Simulation summary

cubic tungsten(VI) oxide by r2SCAN -> average volume per atom 13.8 A^3/atom; vs experimental value: WO3 (P21/c): volume 13.24 Å³/atom (diffraction)
Fe$_{5}$Pt$_{4}$Mn [P4/mmm, tetragonal] by r2SCAN -> average volume per atom 13.8 A^3/atom